1. GaAl2N3 (#156): DFT (PBEsol) cell length a 3.124 Å, c 7.650 Å, theoretical density 4.256 g cm⁻³, mean nearest-neighbour distance 1.901 Å, minimum distance from Al to its nearest neighbors 1.887 Å, d_max from Al to its first coordination shell 1.906 Å
2. Pt3NiGeSi3 (#6), at 12 GPa: DFT (PBE) d_max from Ge to its first coordination shell 2.718 Å, volumetric strain -6.087 %
3. HfZr3O8 (C222): DFT (LDA) Voigt–Reuss–Hill shear modulus 39.53 GPa, E_Hill 111.2 GPa, ν (Hill average) 0.406, aggregate compressional wave velocity VP 6.566 km/s, transverse acoustic velocity vT in polycrystalline form 2.611 km/s
4. CaMg2Al2 (#8), in the unit cell of BaMg2Al2: DFT (PBE) mean nearest-neighbour distance 2.937 Å, Ca-site bond length averaged over the 18 nearest neighbours 3.854 Å
5. ScTiN2 (#123): DFT (PBEsol) elastic-constant Debye temperature TD 943.3 K
6. CoFe (P3m1): DFT (PBE) cell volume per atom 11.4 A^3/atom; vs experimental value: CoFe (Pm-3m): volume 11.66 Å³/atom (diffraction)
7. Pd3Li (#221): DFT (PBE) theoretical density 9.279 g cm⁻³, mean nearest-neighbour distance 2.743 Å, cell length a 3.879 Å, Li-site bond length averaged over the 12 nearest neighbours 2.743 Å
8. AlH3 (Pnnm), -1% uniaxial strain along [100]: SevenNet-0 (machine-learned potential) E_strain 0.161 meV atom⁻¹, uniaxial tensile stress (negative in compression) -0.531 GPa